Computed values

## cubic Eu1 Pb3 (Pm-3m, No. 221)
r²SCAN results
cell volume per atom: 30.0 Å3/atom
measured: volume = 29.74 Å³/atom (diffraction)

## monoclinic Ag1 Ge2 O7 Zr1 (C2, No. 5)
r²SCAN results
cell volume per atom: 13.3 Å3/atom

## hexagonal ordered Ba0.5Ca0.5GaSi (P63/mmc, No. 194)
r²SCAN results
cell volume per atom: 24.0 Å3/atom

## orthorhombic Pr2 Se5 U1 (Pnma, No. 62)
r2SCAN+rVV10 results
cell volume per atom: 25.9 Å3/atom

## triclinic C10H24Ga2I6P2 (P-1, No. 2)
r2SCAN+rVV10 results
cell volume per atom: 14.6 Å3/atom
measured: volume = 14.84 Å³/atom (120 K, diffraction)

## tetragonal Ce1 Co4 Eu1 Si4 (P4/mmm, No. 123)
r²SCAN results
cell volume per atom: 15.3 Å3/atom

## monoclinic ordered Cs0.5Li0.5PuF4 (P2/m, No. 10)
r²SCAN results
cell volume per atom: 17.2 Å3/atom

## CeRhAsN (P4/nmm)
r²SCAN results
cell volume per atom: 17.2 Å3/atom

## BaSn4 (Cmcm)
r²SCAN results
cell volume per atom: 30.7 Å3/atom

## monoclinic Np1 Pu1 Rb2 Se4 (P2/m, No. 10)
r2SCAN+rVV10 results
cell volume per atom: 31.9 Å3/atom

## orthorhombic Cu1 Ir1 Rh1 S4 (Imma, No. 74)
r²SCAN results
cell volume per atom: 16.9 Å3/atom

## Ca2ScPd4Ga3 (P-4m2)
r²SCAN results
cell volume per atom: 19.4 Å3/atom